Calculations on ZnSiPBi in R3m with PET-MAD-S 1.6 (machine-learned potential) yield a formation energy per atom of 0.2 eV per atom.
With PET-OMAD-S (machine-learned potential), we obtain for SrPb3 in Pm-3m (+1% biaxial strain in the (111) plane) an atomic volume of 31 Å3/atom. Measurements on unstrained SrPb3 (P4/mmm) find a volume of 30.84 Å³/atom (diffraction).
Calculations on ZrPtSi2 in Pmn21 (-3% biaxial strain parallel to (001)) with DFT-PBEsol yield a lattice parameter a of 3.942 Å, a cell parameter along the b axis of 5.578 Å, a c of 5.492 Å, a volumetric mass density of 9.417 g/cc, an average nearest-neighbor distance ⟨dNN⟩ of 2.518 Å and a shortest Zr–neighbor distance in the first coordination shell of 2.703 Å.
Calculations on a two-dimensional structure of ZrSnS4 with DFT-PBE yield a calculated band gap Eg of 0.3 eV.
Calculations on rutile MgF2 (-3.6% biaxial strain parallel to (001)) with r2SCAN+D3(BJ) (remark: without LO-TO splitting) yield a highest Γ-point phonon frequency of 577 cm⁻¹. In the lab, unstrained MgF2 (P42/mnm) shows a highest zone-centre phonon of 515 cm⁻¹ (polarized Raman scattering at room temperature).
With DFT-PBE, we obtain for InGa6AlN8 in P-42m an atomic volume of 12 Å3/atom.
Calculations on InGaSeTe in R3m (+1.5% biaxial strain parallel to (0001)) with DFT (LDA) yield a lowest q = 0 optical phonon frequency ν_opt (minus sign if imaginary) of 41.56 cm⁻¹.
With optB88-vdW, we obtain for Ga2BiCl in P-6m2 a density of electronic states g(E) within roughly 0.2 eV on either side of the Fermi level of 0.274 states/eV per atom.
Calculations on SnSi9 in I-4 (at the lattice parameters of GeSi9) with HSE06@PBE yield a calculated lowest direct bandgap of 1.737 eV.
Calculations on Hf3Ti2N5 in Immm with PET-OMat-S (machine-learned potential) yield a formation energy per atom of -1.8 eV per atom.
Calculations on AlPS4 in I222 with PET-MAD-S 1.6+D3(BJ) (machine-learned potential) yield an atomic volume of 25 Å3/atom. Experimentally, AlPS4 (P222) has a volume of 23.99 Å³/atom (diffraction).
With DFT-r2SCAN, we obtain for HfZrN2 in R3m an atomic volume of 15 Å3/atom.
With DFT-PBE, we obtain for BaTi3O6 in P4/mmm a formation energy per atom of -2.7 eV per atom.
Calculations on Ga3PAs2 in P3m1 (P3m1-type order, 33% pairs of dissimilar atoms) with PET-OMAD-S (machine-learned potential) yield a formation energy per atom of -0.3 eV per atom.
With PET-OMat-S (machine-learned potential), we obtain for Mg4Cd4S5Se3 in R3m a lowest q = 0 optical phonon frequency ν_opt (minus sign if imaginary) of 21.00 cm⁻¹.
With PET-OMAD-S (machine-learned potential), we obtain for Bi3InSeTe5 in Cm a modulus of rigidity (Hill average) of 14.90 GPa, an E_VRH of 38.66 GPa, a Poisson's ratio (Voigt–Reuss–Hill average) of 0.298, a longitudinal wave speed cL in a polycrystal of 2.599 km/s, a transverse sound velocity vt of the polycrystalline aggregate of 1.395 km/s and a θD from the mean sound velocity of 146.6 K.
With DFT-PBEsol, we obtain for HfGe4SiN8 in C2/m a harmonic average of the effective mass of holes over crystal directions of 0.431 m0.
Calculations on Zn4Ga2O7 in P63/mmc (under uniaxial strain of +0.75% in the [11-20] direction) with DFT-PBEsol yield a calculated band gap Eg of 0.9 eV.
With DFT-r2SCAN, we obtain for Ba2GaTaO6 in P4/mmm (remark: doubtful) a CBM effective mass of 0.45 m0.
Calculations on alpha-Mg3Sb2 with DFT-PBEsol yield a modulus of rigidity (Hill average) of 19.26 GPa, an E_VRH of 50.62 GPa, a C11 of 76.47 GPa, a C12 of 39.53 GPa, a C13 of 23.90 GPa and a C33 of 81.82 GPa. Experiment gives it a shear modulus of 15.7 GPa (resonant ultrasound spectroscopy) and a Young's modulus of 41 GPa (approximate value).
With DFT-PBEsol, we obtain for Rb3CoF6 in I4/mmm a calculated band gap Eg of 0.0 eV.
With DFT (LDA), we obtain for CuScO2 in P63/mmc (on the lattice of CuInO2) a B0 of 113 GPa.
With PET-OMat-S (machine-learned potential), we obtain for Ta3Nb3Si4 in Amm2 ((001)-plane biaxial strain: +1.6%, cell clamped out of plane) a strain energy per atom of 10.82 meV atom⁻¹ and an average in-plane stress (σxx + σyy)/2 (tensile > 0) of 6.551 GPa.
Calculations on NiAl2 in I4/mmm ((001)-plane biaxial strain: +1%, cell clamped out of plane) with DFT-PBEsol yield an average nearest-neighbor distance ⟨dNN⟩ of 2.539 Å, a shortest Al–neighbor distance in the first coordination shell of 2.521 Å and a longest Al bond length in the first coordination shell of 2.731 Å.